Computed values

DFT-r2SCAN run on tetragonal AlCu2Sc2 in P4/mbm finished: volume = 17.0 Å^3/atom
DFT-r2SCAN run on tetragonal Ni4TiZr2Sb4 in I-42m finished: volume = 19.5 Å^3/atom
DFT-r2SCAN run on cubic RhFe4Ti in F-43m finished: volume = 13.0 Å^3/atom
r2SCAN+rVV10 run on trigonal DySrCsCl6 in P312 finished: volume = 36.5 Å^3/atom
r2SCAN+rVV10 run on InGa4Te7 in Pmn21 finished: volume = 33.3 Å^3/atom
r2SCAN+U run on tetragonal MnCuTl2Cl6 in I4/m finished: volume = 24.4 Å^3/atom
DFT-r2SCAN run on monoclinic RuCoY4 in C2/c finished: volume = 24.7 Å^3/atom
DFT-r2SCAN run on monoclinic TiZr2C2 in C2/m finished: volume = 14.6 Å^3/atom
DFT-r2SCAN run on ZrTi2ZnC in P4/mmm finished: volume = 15.7 Å^3/atom
DFT-r2SCAN run on cubic ordered Hf0.5Zr0.5Ni2 in F-43m finished: volume = 13.6 Å^3/atom
DFT-r2SCAN run on cubic Fe2TaSc in Fm-3m finished: volume = 14.4 Å^3/atom
r2SCAN+rVV10 run on orthorhombic ZnTbCsSe3 in Cmcm finished: volume = 29.7 Å^3/atom; vs experiment: volume 29.93 Å³/atom (153 K, diffraction)
DFT-r2SCAN run on orthorhombic InRh2Sc6 in Immm finished: volume = 21.3 Å^3/atom
DFT-r2SCAN run on monoclinic InAu6CuBa2 in C2/m finished: volume = 25.6 Å^3/atom
r2SCAN+U run on monoclinic FeSrO2I in C2/m finished: volume = 23.4 Å^3/atom
DFT-r2SCAN run on orthorhombic Au3Sr in Pnma finished: volume = 23.0 Å^3/atom